[DFT-HSE06] PdCo5 (P-3m1), at 15 GPa (remark: doubtful: the run may have ended in a false, metastable or unconverged electronic or spin state): average DOS within approximately ±0.2 eV of the Fermi level = 0.401 states/eV per atom, spin polarisation in the vicinity of the Fermi level = -45.91 %, largest atomic spin magnetic moment = 2.151 μ_B
[HISS] B20 AlPt (P2_13): average DOS within approximately ±0.2 eV of the Fermi level = 0.153 states/eV per atom
[DFT-HSE06] Au2Ta3 (I4/mmm): average DOS within approximately ±0.2 eV of the Fermi level = 0.472 states/eV per atom
[GFN1-xTB (tight binding)] ordered Ge0.5Si3.5C (R3m), biaxially strained by -3% in the (0001) plane: average DOS within approximately ±0.2 eV of the Fermi level = 0.123 states/eV per atom, elastic strain energy = 20.05 meV atom⁻¹, avg. in-plane stress (+ = tension) = -5.857 GPa
[DFT-HSE06] AlTiRu (I4mm): average DOS within approximately ±0.2 eV of the Fermi level = 0.174 states/eV per atom, spin polarisation in the vicinity of the Fermi level = 94.73 %, largest atomic spin magnetic moment = 0.699 μ_B
[LDA (VWN)] Sc2CS (R-3m), fixed Sc2NS cell: average DOS within approximately ±0.2 eV of the Fermi level = 0.088 states/eV per atom
[AM05] rock-salt zirconium nitride (Fm-3m): average DOS within approximately ±0.2 eV of the Fermi level = 0.326 states/eV per atom, ⟨v_F⟩ = 10.34 10⁵ m/s, direction-averaged Drude plasma frequency = 8.925 eV, ρ_0λ averaged over transport directions = 6.595 10⁻¹⁶ Ω m²; vs lab value: ZrN (Fm-3m): plasma energy = 7.66 eV (film, 295 K, Drude-Lorentz fit to published optical spectra)
[WC] V3TiC2 (P3m1): average DOS within approximately ±0.2 eV of the Fermi level = 0.817 states/eV per atom
[AM05+SOC] MgSr2Ba (Fm-3m) (remark: doubtful): average DOS within approximately ±0.2 eV of the Fermi level = 0.955 states/eV per atom, ⟨v_F⟩ = 3.145 10⁵ m/s
[r2SCAN+SOC] CuCd2Pt3 (P-3m1): average DOS within approximately ±0.2 eV of the Fermi level = 0.538 states/eV per atom
[DFT-PBEsol] Hg3K6O (C2/m): average DOS within approximately ±0.2 eV of the Fermi level = 0.526 states/eV per atom
[DFT (LDA)] Pd2PtSc (P4/mmm): average DOS within approximately ±0.2 eV of the Fermi level = 0.731 states/eV per atom, ⟨v_F⟩ = 3.601 10⁵ m/s
[TPSS] hexagonal close-packed ruthenium, uniaxially strained by +3% along [0001]: average DOS within approximately ±0.2 eV of the Fermi level = 0.840 states/eV per atom, ⟨v_F⟩ = 6.354 10⁵ m/s
[DFT-r2SCAN] ordered Hf0.5Ti0.5Al (P4/mmm): average DOS within approximately ±0.2 eV of the Fermi level = 0.718 states/eV per atom, ⟨v_F⟩ = 4.581 10⁵ m/s, direction-averaged Drude plasma frequency = 5.197 eV, bare in-plane plasma frequency ω_p,ab = 5.391 eV, unscreened plasma frequency along c = 4.787 eV, ρ_0λ averaged over transport directions = 9.440 10⁻¹⁶ Ω m²
[DFT-HSE06] In4BAs5 (R3m), fixed Ga4BAs5 cell: average DOS within approximately ±0.2 eV of the Fermi level = 0.027 states/eV per atom
[PBEsol+SOC] V2BaKO6 (Fm-3m): average DOS within approximately ±0.2 eV of the Fermi level = 0.220 states/eV per atom